{"compound": "Ca2NdIn", "space_group": "Fm-3m", "method": "r2SCAN", "theoretical band gap [eV]": 0.00}
{"compound": "HfSiO4", "space_group": "No. 216", "system": "+1% (001) biaxial strain", "lab value": "unstrained HfSiO4 (I41/amd): volume = 10.73 Å³/atom (diffraction)", "method": "SevenNet-l3i5 (machine-learned potential)", "volume [Å³/atom]": 23.5}
{"compound": "RuPtNi2Ge4", "space_group": "No. 6", "system": "(010) biaxial strain, ε∥ = +1.5%, ε⊥ = 0", "method": "LDA", "remark": "doubtful", "energy relative to the unstrained cell [meV/atom]": 7.546}
{"compound": "Fe2AsCl", "system": "free-standing 2D crystal, uniaxially strained by +1.6% along a shortest lattice vector", "method": "PET-OMat-S (machine-learned potential)", "energy relative to the unstrained cell [meV/atom]": 0.026, "uniaxial stress, positive in tension [N/m]": 0.044}
{"compound": "GaAlO3", "space_group": "No. 161", "system": "+2.4% (0001) biaxial strain", "method": "PET-OMat-S (machine-learned potential)", "energy relative to the unstrained cell [meV/atom]": 15.63, "mean in-plane stress, positive in tension [GPa]": 10.78}
{"compound": "Mn6AuInC2", "space_group": "No. 123", "method": "r2SCAN", "remark": "doubtful: it includes the strain energy of another functional's geometry", "formation energy [eV/atom]": -0.16}
{"compound": "NaZnP", "space_group": "No. 129", "system": "-1.5% [001] uniaxial strain", "method": "PBEsol", "remark": "doubtful", "static dielectric constant": 17.1}
{"compound": "ordered WS1.5Se0.5", "space_group": "No. 8", "method": "LDA", "theoretical smallest direct gap [eV]": 1.555}
{"compound": "RuCo", "space_group": "No. 221", "method": "PBEsol", "magnetic moment [μB/atom]": 0.78}
{"compound": "YSiGeNbS8", "space_group": "I-4m2", "system": "-2% biaxial strain in the (001) plane", "method": "HSE06@PBE", "theoretical band gap [eV]": 1.80}
{"compound": "klockmannite CuSe", "space_group": "No. 194", "lab value": "volume = 19.31 Å³/atom (diffraction)", "method": "PBEsol", "volume [Å³/atom]": 19.5}
{"compound": "HfZrTi2O8", "space_group": "No. 6", "method": "PET-OMAD-S (machine-learned potential)", "volume [Å³/atom]": 18.5}
{"compound": "Mg2CuO3", "space_group": "No. 71", "method": "PBE", "formation energy [eV/atom]": -1.88}
{"compound": "Ag2CoVO4", "space_group": "P2/c", "method": "r2SCAN", "theoretical gap between filled and empty bands at the mesh's k-points, which can be wider than the band gap (0 if under 0.1 eV) [eV]": 0.20}
{"compound": "Ru2Ni2Cu", "space_group": "No. 12", "system": "-0.8% (100) biaxial strain", "method": "PBEsol", "volume [Å³/atom]": 11.8}
{"compound": "NaLaSn2O6", "space_group": "No. 225", "system": "external pressure of 5 GPa", "method": "r2SCAN", "lattice constant a [Å]": 7.983, "density [g/cm³]": 6.466, "mean distance to the nearest neighbour [Å]": 2.161, "shortest distance from Sn to its first shell of neighbours [Å]": 1.996, "longest distance from Sn to its first shell of neighbours [Å]": 1.996, "change in volume [%]": -2.632}
{"compound": "TiSiO4", "space_group": "P2", "method": "SCAN", "theoretical smallest direct gap [eV]": 4.497}
{"compound": "ordered Ta0.5Nb0.5P", "space_group": "No. 25", "system": "-1.5% (010) biaxial strain", "method": "MACE-MPA-0 (machine-learned potential)", "energy relative to the unstrained cell [meV/atom]": 8.555, "mean in-plane stress, positive in tension [GPa]": -6.061}
{"compound": "GeSb2Se2Te2", "system": "sheet, +1.2% biaxial strain in its plane", "method": "HSE06@PBE", "theoretical band gap [eV]": 0.83}
{"compound": "SrCa3Zn2P4", "space_group": "No. 38", "method": "PBE+D3(BJ)", "remark": "doubtful: the gap is so narrow that the bands may be inverted", "hole mass (harmonic mean over directions) [m_e]": 0.399}
{"compound": "GeSi9C4", "space_group": "Cm", "system": "+1.5% biaxial strain in the (100) plane", "method": "r2SCAN", "lattice constant a [Å]": 14.96, "lattice constant b [Å]": 3.444, "lattice constant c [Å]": 8.584, "density [g/cm³]": 3.048, "mean distance to the nearest neighbour [Å]": 1.975, "shortest distance from C to its first shell of neighbours [Å]": 1.906}
{"compound": "CaLaScO4", "space_group": "No. 107", "system": "in the CaLaInO4 lattice", "method": "PBE", "mean distance to the nearest neighbour [Å]": 2.145, "mean distance from the Sc site to its 6 nearest neighbours [Å]": 2.111}
{"compound": "Zr3CN2", "space_group": "No. 164", "system": "+2% (0001) biaxial strain", "method": "PBE", "theoretical band gap [eV]": 0.00}
{"compound": "KLiTaNbO6", "space_group": "No. 146", "method": "mBJ", "remark": "doubtful", "hole mass (harmonic mean over directions) [m_e]": 2.501}